First-principles data

- PtNiAl2 (P21, no. 4), +1.6% biaxial strain in the (010) plane: SCAN volume 13.3 Å³ per atom
- YSc2AlN4 (Cm): PBE (remark: doubtful: it includes the strain energy of another functional's geometry) formation energy -1.62 eV per atom
- SnSi2Ge3 (I-4m2, no. 119), +3% biaxial strain in the (001) plane: PBE volume 25.3 Å³ per atom
- Li2TaNbO6 (C2/m, no. 12): MACE-MPA-0 (machine-learned potential) volume 12.6 Å³ per atom
- IrCoAl2 (P4/mmm), +1.6% uniaxial strain along [100]: PBE density of states within about 0.2 eV of the Fermi level 0.274 states/eV per atom, mean Fermi velocity 4.533 10⁵ m/s, spin polarisation near the Fermi level 23.48 %, largest spin moment on one atom 0.321 μB
- Al3P2As (Cm, no. 8): PBE formation energy -0.58 eV per atom
- Mg6S3Te2Se (P31m, no. 157): PET-OMAD-S (machine-learned potential) elastic constant C44 10.40 GPa, Poisson's ratio (Hill average) 0.374, longitudinal speed of sound in a polycrystal 4.467 km/s, transverse speed of sound in a polycrystal 2.006 km/s, elastic Debye temperature 226.4 K
- Al3In (Pm-3m), -1.5% biaxial strain in the (111) plane: LDA lowest optical phonon at the zone centre (negative if imaginary) 84.36 cm⁻¹
- δ-tantalum(III) nitride (Fm-3m, no. 225): r2SCAN volume 10.6 Å³ per atom; vs experimental value: TaN (P6/mmm): volume 11.31 Å³/atom (diffraction)
- YAlSe3 (P63/mmc, no. 194): PBEsol formation energy -1.24 eV per atom
- Ba2Sr2Sn3Si5 (Cm, no. 8), -3% biaxial strain in the (001) plane, other dimensions held: PBE density of states within about 0.4 eV of the Fermi level 0.212 states/eV per atom, energy relative to the unstrained cell 19.84 meV/atom, mean in-plane stress, positive in tension -3.898 GPa
- YbSiCO (P3m1, no. 156), on the lattice of EuSiCO: PBEsol (remark: doubtful) mean Fermi velocity 2.231 10⁵ m/s